Calculated properties

| compound | symmetry | system | method | remark | result | lab value |
|---|---|---|---|---|---|---|
| Sr2BaO3 | Cmcm | - | HSE06 | doubtful: it includes the strain energy of another functional's geometry | energy of mixing from BaO and SrO in the P63/mmc structure 17.04 meV/atom | - |
| WVCN | Amm2 | - | r²SCAN+SOC | - | formation energy -0.66 eV per atom | - |
| Cu3AgPd2 | P4/mmm | - | r2SCAN | - | density of states within about 0.2 eV of the Fermi level 0.228 states/eV per atom | - |
| CdCaC4N4S4 | C2 | - | HSE06 | without LO-TO splitting | highest zone-center phonon frequency 2112 cm⁻¹ | - |
| AlGaNP | P3m1 | - | r2SCAN | - | volume 15.2 Å³ per atom | - |
| γ-gallium selenide | R3m | - | SCAN+rVV10 | - | calculated smallest direct gap 1.204 eV | band gap 2.0 eV |
| Mo6W4TiZr | C2/m | - | PBEsol | - | bulk modulus 255 GPa | - |
| GeSi4C4Sn | P3m1 | - | HSE06 | - | formation energy 0.26 eV per atom | - |
| Zn3Au | Pm-3m | on the lattice of AuNi3 | r²SCAN+rVV10 | - | density of states within about 0.2 eV of the Fermi level 0.174 states/eV per atom; mean Fermi velocity 15.35 10⁵ m/s | - |
| Al3Ga2InP6 | P3m1 | - | HSE06 | - | calculated band gap 1.96 eV | - |
| Bi2OS2 | P4/nmm | +4.5% shear strain between [001] and [100] | HSE12+SOC | - | calculated smallest direct gap 0.705 eV | Bi2OS2 (P4/nmm): optical gap 0.99 eV (from a Tauc plot that assumes a direct transition, at an unstated temperature, by diffuse reflectance, on a powder) |
| CuNiCa2 | Amm2 | - | r2SCAN | - | formation energy -0.08 eV per atom | - |
| CuNiSc | Cmcm | - | r²SCAN+rVV10 | - | formation energy -0.36 eV per atom | - |
| LaMgNO | Pmc21 | - | BEEF-vdW | - | formation energy -1.96 eV per atom | - |
| HfSi2C3 | Imm2 | - | r2SCAN | - | formation energy -0.21 eV per atom | - |
| TaCuAl2 | P4/mmm | - | WC | - | density of states within about 0.2 eV of the Fermi level 0.253 states/eV per atom; mean Fermi velocity 6.521 10⁵ m/s | - |
| HgZnSn2Sb4 | I-4 | +1.5% shear strain between [110] and [001] | PBEsol | - | lowest optical phonon at the zone centre (negative if imaginary) 30.48 cm⁻¹ | - |
| Pd3Hf | Pm-3m | - | optPBE-vdW | - | density of states within about 0.2 eV of the Fermi level 0.385 states/eV per atom; mean Fermi velocity 2.315 10⁵ m/s | - |
| ReV3 | Fm-3m | - | MS2 | - | density of states within about 0.2 eV of the Fermi level 0.983 states/eV per atom; mean Fermi velocity 4.544 10⁵ m/s | - |
| Pt2BaAs | I-42d | -1% uniaxial strain along [110] | OFR2 | - | volume 27.0 Å³ per atom | - |
| calcium selenate | I-4 | - | PBEsol | - | elastic constant C11 11.27 GPa; elastic constant C12 -0.43 GPa; elastic constant C13 3.21 GPa; elastic constant C33 6.11 GPa; elastic constant C44 0.30 GPa | - |
| ZnRuSr | P-6m2 | - | PET-OMat-S (machine-learned potential) | - | volume 23.5 Å³ per atom | - |
| MgCa2NSb | P4/mmm | - | PBEsol | without LO-TO splitting | highest zone-center phonon frequency 451 cm⁻¹ | - |
| Ga2AlCo2Ir | I4mm | - | r2SCAN | - | density of states within about 0.4 eV of the Fermi level 0.327 states/eV per atom; spin polarisation near the Fermi level 29.01 %; highest zone-centre vibration of the computed cell 364.7 cm⁻¹; largest spin moment on one atom 0.592 μB; energy of mixing from IrCo2Al3 and IrCo2Ga3 in the P4/mmm structure 6.581 meV/atom | - |